{"compound": "MgCu2GeO4", "space_group": "I-4", "method": "r2SCAN", "calculated band gap Eg [eV]": 0.0}
{"compound": "Cd1 Pb2 Se4 Sn1", "space_group": "R3m, rhombohedral", "system": "ε_[0001] = +1.6%, uniaxial", "method": "SCAN", "calculated band gap Eg [eV]": 0.5}
{"compound": "H1 Lu1 Se1 Te1", "space_group": "Pm, monoclinic", "method": "HSE06+D3", "calculated band gap Eg [eV]": 1.7}
{"compound": "hexagonal close-packed Li", "method": "WC", "calculated band gap Eg [eV]": 0.0, "measured": "Li (phase not stated): band gap = 0 eV (a metal, no gap)"}
{"compound": "Li4Se3S", "space_group": "P3m1", "system": "+1.8% shear strain between [0001] and [11-20]", "method": "GLLB-SC", "calculated band gap Eg [eV]": 1.1}
{"compound": "Au3VS2Te2", "space_group": "Cmm2", "method": "mBEEF", "calculated band gap Eg [eV]": 0.6}
{"compound": "Cu2HgSnS4", "space_group": "I-42m", "system": "+2% uniaxial strain along [110], other dimensions held", "method": "HISS", "calculated band gap Eg [eV]": 1.3, "measured": "unstrained Cu2HgSnS4 (I-42m): optical gap = 0.9 eV (at an unstated temperature)"}
{"compound": "Cd2 Mg1 S6 Zn3", "space_group": "P1, triclinic", "method": "LDA", "calculated band gap Eg [eV]": 1.8}